ordered Ge0.5Si0.5O2 (C222_1, No. 20), neutral Si-on-Ge antisite, simulation box of 24 atoms | r²SCAN | mean outward shift of the defect site's first shell of neighbours -0.122 Å | largest shift of a host atom 0.138 Å
ordered Sn1.5Ge0.5C(11-20) surface (P3m1, No. 156), 3.8 Å thick layer | r²SCAN | electron affinity 4.10 eV
Pt | PBEsol (remark: doubtful) | density of states within about 0.4 eV of the Fermi level 1.494 states/eV per atom
PtCs2C2(11-20) surface (P-3m1, No. 164), 11.5 Å thick layer | PBEsol | electron affinity 0.70 eV
SiO2 (C2, No. 5) | PBEsol | lattice constant a 6.866 Å | lattice constant b 7.669 Å | lattice constant c 6.777 Å
YNi2B2C (I4/mmm) | PBE+SOC | density of states within about 0.4 eV of the Fermi level 0.394 states/eV per atom
Ru2Zr(10-10) surface (P6_3/mmc, No. 194), 4.4 Å thick layer | SevenNet-0 (machine-learned potential) | surface energy 2.20 J/m²
thenardite (Na2SO4) (Fddd), N substituting for O, 1 in 16 | LDA (remark: doubtful: it includes the strain energy of another functional's geometry) | substitution energy 4.84 eV
ordered W0.5Mo0.5Se1.5Te0.5 (P3m1, No. 156), neutral vacancy on the W sublattice, 24-atom cell, chemical potentials of the pure elements | PBE+D3(BJ) | defect formation energy 4.75 eV
Al4W (P1, No. 1) | PBE (remark: doubtful) | density of states within about 0.4 eV of the Fermi level 0.288 states/eV per atom
ordered Sc0.75Al0.25N(11-20) surface (R-3m, No. 166), 6.2 Å thick layer | SCAN | electron affinity 2.35 eV
rutile VO2(100) surface, 4.5 Å thick layer | PBEsol | mean distance to the nearest neighbour 1.786 Å | distance between the film's outermost nuclei 4.134 Å | shortest distance between two atoms 1.783 Å
ordered SnTe0.25S0.75Se (P3m1, No. 156), sheet, number of layers: 2 | PBE+D3(BJ) | electron affinity 5.26 eV
ordered Ga0.5Al1.5O3 (R3, No. 146), neutral Ga-on-Al antisite (site 1 of 3), simulation box of 40 atoms | PBE | theoretical widest gap near the Fermi level 4.355 eV | theoretical gap between filled and empty levels 4.355 eV [observed: Ga0.5Al1.5O3 (alloy, R-3c): band gap 7.88 eV (film, XPS energy-loss onset)]
ordered Sn0.2Si0.8C (R3m, No. 160), neutral Sn-on-Si antisite (site 1 of 4), simulation box of 40 atoms | HSE06@PBE | theoretical widest gap near the Fermi level 1.602 eV | theoretical gap between filled and empty levels 1.602 eV
ordered Ta0.5Nb0.5P (Pmm2, No. 25), Hf replacing Ta (site 3 of 4), doped with 25% hafnium | optB86b-vdW | density of states within about 0.4 eV of the Fermi level 0.335 states/eV per atom
ordered Li0.5Na0.5AgO (C2/c, No. 15) | PBE | mean distance from Ag to its 2 nearest neighbours 2.095 Å | mean distance from Na to its 2 nearest neighbours 2.313 Å
Bi2YO4Cl (P4/mmm, No. 123) | rVV10 | theoretical widest gap near the Fermi level 1.330 eV | theoretical gap between filled and empty levels 1.330 eV [observed: band gap 2.5 eV (powder, diffuse reflectance)]
Al3InSb4 (P-43m) | LDA | theoretical band gap 0.89 eV
Y4SbAsS3 (P-6m2) | r²SCAN | volume 26.3 Å³ per atom
ZrGeO4(100) surface (Cmmm, No. 65), 6.5 Å thick layer | PBEsol | theoretical band gap 1.73 eV
TiVZrHfO8 (Cmm2, No. 35) | PBE (remark: doubtful: the gap is so narrow that the bands may be crossed or inverted) | theoretical band gap 0.05 eV
CuSrO2 (Cmcm, No. 63) | PBEsol | volume 14.1 Å³ per atom
InSc2Y2N5 (I4/mmm, No. 139), C replacing N (next to 5 Sc and 1 Y), doped with 20% carbon | LDA (VWN) (remark: doubtful) | net spin moment of the cell 0.395 μB | largest spin moment on one atom 0.177 μB
B1 ZnO(001) surface, 10.8 Å thick layer | HSE06@PBE | theoretical smallest direct gap 3.470 eV [observed: bulk ZnO (P63mc): band gap 3.2 eV (bulk)]
In3La (Pm-3m, No. 221), neutral vacancy on the In sublattice, simulation box of 32 atoms | PBEsol | density of states within about 0.4 eV of the Fermi level 0.510 states/eV per atom
TaSnSe4 (P2/m), sheet, 2 layers | PBE+D3(BJ) | work function 5.29 eV
Cs2PtF6 (Fm-3m) | r²SCAN | energy of formation -2.41 eV per atom
chalcopyrite GaCuSe2, Pb replacing Ga, 1 of 8 replaced | LDA | substitution energy 1.52 eV
Pb3Zr2TiO9 (P3m1) | HSE06 | theoretical band gap 4.14 eV
VTiZrN3(11-20) surface (P3m1, No. 156), 4.6 Å thick layer | PBEsol | work function 3.33 eV
Sn3SSe5 (Cm, No. 8), sheet, number of layers: 2 | LDA (remark: doubtful) | electron affinity 5.46 eV